Q: What does r²SCAN give for Ni5SrGe2Si [#63]?
A: The magnetization M is 0.00 μ_B/atom.

As measured, HgI2 (P42/nmc) has a band gap of 2.1 eV (tetragonal (red), single crystal).
Q: What does HSE06 give for α-HgI2 [P42/nmc]?
A: The calculated minimum vertical gap between the valence and conduction bands is 2.05 eV.

Q: What does r²SCAN give for MnCoN2 [#33]?
A: The calculated band gap is 0.00 eV.

Measurements on V3Sb2 (Fe3Sn2 type, R-3m) find a density of 7.27 g/cm³ (X-ray density, X-ray diffraction).
Q: What does r²SCAN give for V3Sb2 [#12] (non-spin-polarized)?
A: The volumetric mass density is 7.46 g cm⁻³, the cohesion energy is 4.04 eV/atom and the D(E_F) is 0.759 per eV per atom.

As measured, CrLiO2 (R-3m) has a volume of 8.76 Å³/atom (diffraction).
Task: estimate the r²SCANh result for layered CrLiO2 [#166].
Answer: atomic volume 8.6 Å3/atom

Q: What does r²SCAN give for Ru4TaGdSi3 [#129]?
A: The volumetric mass density is 9.77 g cm⁻³, the cohesion energy is 6.50 eV/atom and the D(E_F) is 0.20 per eV per atom.

Task: estimate the PBEsol result for LiTiMnH6 [F-43m].
Answer: atomic volume 6.1 Å3/atom

Task: estimate the r²SCAN+D4 result for GeHCl2F [#14].
Answer: magnetization M 0.00 μ_B/atom